Computed values

* monoclinic IrLi4O6Ru (space group #5), biaxially strained by +2.4% in the (010) plane, cell otherwise fixed: DFT-PBEsol maximum spin magnetic moment on a single atom 1.279 Bohr magnetons
* rhombohedral Li2MgMn3O8 (space group #166), under biaxial strain of -0.8% in the (0001) plane: DFT-PBE maximum spin magnetic moment on a single atom 2.784 Bohr magnetons, strain energy 1.425 meV per atom, mean in-plane stress (negative in compression) -2.474 GPa [expt.: unstrained Li2MgMn3O8 (cation-ordered cubic spinel, P4332): ordered moment = 3 μB (powder, for Mn, 1.8 K, SQUID magnetisation isotherm up to 7 T)]
* BaSrNiWO6 (space group F-43m), -1.6% uniaxial strain along [001]: DFT-r2SCAN maximum spin magnetic moment on a single atom 1.694 Bohr magnetons, strain energy 2.055 meV per atom, σ (uniaxial, tension positive) -3.155 GPa
* monoclinic AgP2Se6V (space group #5): rSCAN maximum spin magnetic moment on a single atom 1.936 Bohr magnetons
* rhombohedral BiFeO3, under biaxial strain of +0.5% in the (0001) plane: DFT-PBE maximum spin magnetic moment on a single atom 3.706 Bohr magnetons, strain energy 0.445 meV per atom, mean in-plane stress (negative in compression) 1.349 GPa [expt.: unstrained BiFeO3 (rhombohedrally distorted perovskite, R3c): ordered moment = 4.11 μB (single crystal, for Fe)]
* monoclinic Co2O5S (space group #5): PBE+U maximum spin magnetic moment on a single atom 2.730 Bohr magnetons
* monoclinic Co2K2O5Rb4 (space group #12): DFT-r2SCAN maximum spin magnetic moment on a single atom 2.460 Bohr magnetons
* Cl3Cr, nanosheet: HSEsol maximum spin magnetic moment on a single atom 2.945 Bohr magnetons
* monoclinic Mn3MoO8 (space group #10), biaxially strained by +2% in the (001) plane, cell otherwise fixed: DFT-PBE maximum spin magnetic moment on a single atom 2.465 Bohr magnetons, strain energy 10.57 meV per atom, mean in-plane stress (negative in compression) 8.334 GPa
* orthorhombic FeNbO3 (space group #63): DFT-r2SCAN maximum spin magnetic moment on a single atom 3.480 Bohr magnetons
* orthorhombic CrLu3O8Pb (space group #63): DFT-r2SCAN maximum spin magnetic moment on a single atom 1.020 Bohr magnetons
* Cl2Ni, nanosheet: DFT-PBEsol maximum spin magnetic moment on a single atom 1.446 Bohr magnetons